Computed values

MACE-MPA-0 (machine-learned potential) gives Nb2PbCaO6 in P4/mmm, No. 123 a bulk modulus of 172 GPa.
PET-OMat-S (machine-learned potential) gives CaB2CrO6 in R-3 a bulk modulus of 114 GPa.
LDA predicts that Sn8SiC in Imm2, No. 44 has a bulk modulus of 58 GPa.
LAK predicts that gray tin (tin) has a bulk modulus of 36 GPa. As measured, it has a bulk modulus of 42.5 GPa (semiconducting form).
SevenNet-l3i5 (machine-learned potential) predicts that BiAuS4 in P2/m, No. 10 has a bulk modulus of 18 GPa.
MACE-MPA-0 (machine-learned potential) predicts that Zn8CdMgO10 in P3m1, No. 156 has a bulk modulus of 122 GPa.
PET-OMat-S (machine-learned potential) predicts that ZnCd2MgSe4 in Imm2, No. 44 has a bulk modulus of 46 GPa.
r²SCAN predicts that antifluorite magnesium silicide has a bulk modulus of 58 GPa. Experimentally, it has a bulk modulus of 55 GPa.
MACE-MPA-0 (machine-learned potential) predicts that Mn3PO7 in R3m, No. 160 has a bulk modulus of 118 GPa.
PBEsol predicts that Al2In4P3N3 in Cm, No. 8 has a bulk modulus of 102 GPa.
PBE gives InGa2YN4 in P-42m a bulk modulus of 133 GPa.
PET-OMat-S (machine-learned potential) predicts that AlNiRuTi in P4mm, No. 99 has a bulk modulus of 177 GPa.
r²SCAN predicts that B2 RhY has a bulk modulus of 117 GPa.
PET-MAD-S 1.6 (machine-learned potential) predicts that tantalum in Im-3m, No. 229 has a bulk modulus of 136 GPa. As measured, it has a bulk modulus of 200 GPa (298 K, isothermal).
SevenNet-l3i5 (machine-learned potential) gives CaBaF2Br2 in R3m, No. 160 a bulk modulus of 30 GPa.
PBEsol gives Sn2Ag3Pd3 in Pmm2, No. 25 a bulk modulus of 137 GPa.
optB88-vdW predicts that L12 Zn3Nb in Pm-3m, No. 221 has a bulk modulus of 121 GPa.
rVV10 gives PtSnTe4 in P-3m1, No. 164 a bulk modulus of 49 GPa.
PBE+D3(BJ) predicts that PtSnS2Se2 in P3m1, No. 156 has a bulk modulus of 42 GPa.
MACE-MPA-0 (machine-learned potential) predicts that Ti2Hf2CN3 in Pmm2, No. 25 has a bulk modulus of 274 GPa.
GFN1-xTB (tight binding) predicts that gallium arsenide in P63/mmc, No. 194 has a bulk modulus of 65 GPa. When GaAs (F-43m) is measured, the bulk modulus is 75.4 GPa (298 K, adiabatic).
PET-OMat-S (machine-learned potential) gives SnSi2 in P3m1, No. 156 a bulk modulus of 61 GPa.
r²SCAN predicts that Cu3Au-type InPt3 has a bulk modulus of 220 GPa.
PET-MAD-S 1.6 (machine-learned potential) gives SiGe5N8 in I-4, No. 82 a bulk modulus of 220 GPa.
PET-OMat-S (machine-learned potential) gives Ni3Sc in Pm-3m, No. 221 a bulk modulus of 146 GPa.
MACE-MPA-0 (machine-learned potential) gives manganese in Im-3m, No. 229 (remark: not the ground state) a bulk modulus of 115 GPa. As measured, Mn (I-43m) has a bulk modulus of 124 GPa (compressibility).
revPBE gives t-tellurium (remark: doubtful: it relaxed to a cell whose proportions differ from the given one's by over 8%) a bulk modulus of 10 GPa. In the lab, it shows a bulk modulus of 22 GPa (trigonal).
PET-OMAD-S+D3(BJ) (machine-learned potential) predicts that HgCdCl4 in C2/m, No. 12 has a bulk modulus of 25 GPa.
MACE-MPA-0+D3(BJ) (machine-learned potential) gives NbVLi2O6 in R-3, No. 148 a bulk modulus of 146 GPa.
PBE gives wurtzite InN in P63mc a bulk modulus of 120 GPa. When it is measured, the bulk modulus is 126 GPa (wurtzite).
MACE-MPA-0 (machine-learned potential) gives HfZrGeSiSe8 in I-4 a bulk modulus of 61 GPa.
PBE+D3(BJ) gives WSTe in P63mc, No. 186 a bulk modulus of 61 GPa.